First-principles data

Crystal, Symmetry, Case, experiment, Theory, Remark, Result
HgTa2O6, P42/mnm, -, -, SevenNet-l3i5 (machine-learned potential), -, volume 13.2 A^3/atom
AlHgZr2, "P4/mmm, tetragonal", -, -, PBEsol, -, mean density of states in a window of roughly ±0.2 eV centred on EF 0.724 states/eV per atom; average Fermi velocity 3.996 10⁵ m/s
ZrSi5C3Ge3, "P3m1, trigonal", -, -, LDA, doubtful: it includes the strain energy of another functional's geometry, enthalpy of formation 0.18 eV/atom
Sn4Ag3ZnBa2, "P-4m2, tetragonal", -, -, r2SCAN, -, mass per unit volume 7.119 g/cm^3; average nearest-neighbour interatomic distance 2.975 Å; lattice parameter along the a axis 4.754 Å; c lattice constant 11.75 Å; avg. NN distance at the Zn site (4 neighbors) 2.797 Å
Mg2Co2Sn, P4/mbm, -, -, r2SCAN, -, theoretical electronic band gap 0.00 eV
SnCr3, "Pm-3n, cubic", -, -, LDA, -, enthalpy of formation 0.23 eV/atom
ScTi2VO6, R3, R3 order with 25% unlike pairs, -, PBEsol, -, mean density of states in a window of roughly ±0.4 eV centred on EF 0.482 states/eV per atom; spin polarisation in the vicinity of the Fermi level -5.76 %; highest spin moment of any atom 1.881 μB
Cd3ZnS2Te2, R3m, -, -, HSE06, -, average electron effective mass 0.14 m_e
ZnMg3Ba4, "P4/mmm, tetragonal", -, -, PBEsol, -, volume 37.1 A^3/atom
LaCuInGa2, Imm2, -, -, r2SCAN, -, lattice parameter along the a axis 4.321 Å; b 4.391 Å; c lattice constant 10.89 Å; mass per unit volume 7.344 g/cm^3; average nearest-neighbour interatomic distance 2.616 Å
AlCo3Mn2, "P-3m1, trigonal", -, -, SOGGA, -, volume 11.0 A^3/atom
PdFeS2, "P-6m2, hexagonal", at the lattice parameters of VPdS2, -, HSE06, -, net spin moment 0.74 Bohr magnetons per atom
alpha-PbO2-type MgH2, -, [010] axis strained uniaxially by -0.8%, -, HSE06, -, average electron effective mass 0.51 m_e
V2NbCu3, P4/mmm, -, -, HSE06, -, volume 13.3 A^3/atom
NiAg2Mn2O6, R3, -, -, r2SCAN, -, volume 11.4 A^3/atom
Zn4Au5Hf, "P4/mmm, tetragonal", "under biaxial strain of +2% in the (001) plane, other dimensions fixed", -, PBEsol, doubtful, total energy per atom referenced to zero strain 10.83 meV atom⁻¹
Pt2ZrS3Se3, "P3m1, trigonal", -, -, v2-sregTM, -, theoretical electronic band gap 0.53 eV
Pd4MgO8, "R-3m, rhombohedral", -, -, HSE03+SOC, doubtful, theoretical direct band gap 1.041 eV
Y2Cu4As5, I4/mmm, -, -, r²SCAN+SOC, -, volume 17.8 A^3/atom
NiGe, "C2/m, monoclinic", (001) plane strained biaxially by +1%, unstrained NiGe (Pnma): volume 13.40 Å³/atom (diffraction), PBEsol, -, volume 13.3 A^3/atom
SnGd4PTe2, "Imma, orthorhombic", "C2/m chemical order, 62% hetero-pairs", -, r2SCAN, -, volume 29.0 A^3/atom
TiRb2ClBr5, "I4mm, tetragonal", -, -, PET-OMAD-S (machine-learned potential), -, B0 14 GPa
InAlSi2O6, "P312, trigonal", -, -, MACE-MPA-0+D3(BJ) (machine-learned potential), without LO-TO splitting, ω_max(Γ) 809 cm⁻¹
Tl2CaSe2O8, "R-3m, rhombohedral", -, -, r2SCAN, doubtful: the cell is unstable against strain in DFT, VRH shear modulus G 7.59 GPa; E_VRH 21.23 GPa; c11 55.48 GPa; c12 44.00 GPa; c13 20.19 GPa; c33 44.05 GPa
Ga7As4Sb3, R3, -, -, SevenNet-l3i5 (machine-learned potential), -, lowest optical phonon frequency at Γ (imaginary shown as negative) 63.31 cm⁻¹
MgLaNi4, F-43m, "+3% biaxial strain in the (001) plane, other dimensions held", "unstrained MgLaNi4 (F-43m): band gap 0 eV (a metal, no gap)", LDA, -, theoretical electronic band gap 0.00 eV
Co2USi2, "Fmmm, orthorhombic", -, -, PBEsol, -, first-shell Si bond distance (max.) 2.342 Å
CrNiSb2, "P63/mmc, hexagonal", -, -, HSE06, not the ground state, theoretical electronic band gap 0.00 eV
FeRuP4, "P2/m, monoclinic", (001) plane strained biaxially by +1%, -, rMS-RPBEl, -, theoretical direct band gap 0.782 eV
ZnAuLaSb2, "P3m1, trigonal", -, -, PET-OMat-S (machine-learned potential), -, VRH shear modulus G 23.85 GPa; E_VRH 61.75 GPa; c11 95.51 GPa; c12 34.21 GPa; c13 33.66 GPa; c33 64.75 GPa
Pb2H6Zn, "P21/c, monoclinic", -, -, optB88-vdW, -, enthalpy of formation 0.30 eV/atom
Pb2Ir3Co3Ca4, "R-3m, rhombohedral", (0001) plane strained biaxially by +3%, -, r2SCAN, -, out-of-plane strain ε⊥ for the (0001) orientation -1.758 %